## ZrO2 (P42/nmc), +3.6% biaxial strain in the (001) plane, other dimensions held
DFT (PBEsol) results
remark: without LO-TO splitting
highest-frequency Γ mode without LO–TO splitting: 602 cm⁻¹
experiment: unstrained ZrO2 (tetragonal, P42/nmc): highest zone-centre phonon = 648 cm⁻¹ (powder, Raman spectroscopy)

## Ti₃Nb₂N₅ (R-3m, rhombohedral)
MACE-MPA-0 (machine-learned potential) results
remark: without LO-TO splitting
highest-frequency Γ mode without LO–TO splitting: 556 cm⁻¹

## InLiO (P4/mmm, tetragonal), at 5 GPa
PET-MAD-S 1.6 (machine-learned potential) results
remark: without LO-TO splitting
highest-frequency Γ mode without LO–TO splitting: 374 cm⁻¹

## MgMnTi4O8 (F-43m)
MACE-MPA-0 (machine-learned potential) results
remark: without LO-TO splitting
highest-frequency Γ mode without LO–TO splitting: 606 cm⁻¹

## HgZnS2 (P-3m1)
PBEsol+D3(BJ) results
remark: doubtful: it relaxed to a cell whose proportions differ from the given one's by over 8%; without LO-TO splitting
highest-frequency Γ mode without LO–TO splitting: 289 cm⁻¹

## BeCd2HgSe4 (Pmm2)
MACE-MPA-0+D3(BJ) (machine-learned potential) results
remark: without LO-TO splitting
highest-frequency Γ mode without LO–TO splitting: 474 cm⁻¹

## SnCSi₂S₈ (P3m1, trigonal)
SevenNet-l3i5 (machine-learned potential) results
remark: without LO-TO splitting
highest-frequency Γ mode without LO–TO splitting: 781 cm⁻¹

## tetragonal barium titanium oxide (P4mm, tetragonal)
DFT (LDA) results
remark: without LO-TO splitting
highest-frequency Γ mode without LO–TO splitting: 505 cm⁻¹
experiment: highest zone-centre phonon = 520 cm⁻¹ (tetragonal perovskite, powder, 300 K, Raman spectroscopy)

## YSc₂InN₄ (P4mm, tetragonal), -0.75% biaxial strain in the (001) plane
DFT (r2SCAN) results
remark: without LO-TO splitting
highest-frequency Γ mode without LO–TO splitting: 614 cm⁻¹

## zinc-blende AlP (F-43m)
DFT (r2SCAN) results
remark: without LO-TO splitting
highest-frequency Γ mode without LO–TO splitting: 440 cm⁻¹
experiment: zone-centre TO phonon = 54.5 meV (zincblende)

## ScNbO₄ (scandium orthoniobate) (Cmmm, orthorhombic)
DFT (PBE) results
remark: without LO-TO splitting
highest-frequency Γ mode without LO–TO splitting: 773 cm⁻¹

## Bi₂O₂Se (bismuth oxyselenide) (I4/mmm, tetragonal), -0.75% uniaxial strain along [001]
PET-OMat-S (machine-learned potential) results
remark: without LO-TO splitting
highest-frequency Γ mode without LO–TO splitting: 417 cm⁻¹

## MgCdZnO₃ (Cm, monoclinic)
MACE-MPA-0 (machine-learned potential) results
remark: without LO-TO splitting
highest-frequency Γ mode without LO–TO splitting: 498 cm⁻¹

## rutile TiO2 (P42/mnm), at 4.5 GPa
PET-MAD-S 1.6 (machine-learned potential) results
remark: without LO-TO splitting
highest-frequency Γ mode without LO–TO splitting: 807 cm⁻¹
experiment: TiO2 (rutile, P42/mnm) at ambient pressure: highest zone-centre phonon = 24.78 THz (B2g mode, Raman scattering)

## alpha-lithium metaaluminate
DFT (PBE) results
remark: without LO-TO splitting
highest-frequency Γ mode without LO–TO splitting: 703 cm⁻¹

## wurtzite aluminium arsenide, on the lattice of GaAs
SevenNet-0 (machine-learned potential) results
remark: without LO-TO splitting
highest-frequency Γ mode without LO–TO splitting: 304 cm⁻¹
experiment: unstrained AlAs (zinc blende, F-43m): highest zone-centre phonon = 363 cm⁻¹ (Raman)

## ordered GaP₀.₄As₀.₄Sb₀.₂ (Imm2, orthorhombic)
DFT (PBEsol) results
remark: without LO-TO splitting
highest-frequency Γ mode without LO–TO splitting: 346 cm⁻¹

## RbLuSe₂ (R-3m, rhombohedral), -1.5% uniaxial strain along [0001]
DFT (PBEsol) results
remark: without LO-TO splitting
highest-frequency Γ mode without LO–TO splitting: 168 cm⁻¹

## LiPO₃ (lithium metaphosphate) (R3m, rhombohedral)
PBE+D3(BJ) results
remark: without LO-TO splitting
highest-frequency Γ mode without LO–TO splitting: 1265 cm⁻¹

## GaAl2N3 (P3m1), +2% uniaxial strain along [0001]
DFT (PBEsol) results
remark: without LO-TO splitting
highest-frequency Γ mode without LO–TO splitting: 751 cm⁻¹

## C14 Laves phase BaMg₂
DFT (LDA) results
remark: without LO-TO splitting
highest-frequency Γ mode without LO–TO splitting: 233 cm⁻¹

## HfNbS₄ (P-4m2, tetragonal)
MACE-MPA-0 (machine-learned potential) results
remark: without LO-TO splitting
highest-frequency Γ mode without LO–TO splitting: 274 cm⁻¹

## ordered Mo₀.₅W₀.₅Co₃ (P-6m2, hexagonal)
PET-OMat-S (machine-learned potential) results
remark: without LO-TO splitting
highest-frequency Γ mode without LO–TO splitting: 292 cm⁻¹

## GaAlBi2 (P-4m2)
PBE+D3(BJ) results
remark: without LO-TO splitting
highest-frequency Γ mode without LO–TO splitting: 291 cm⁻¹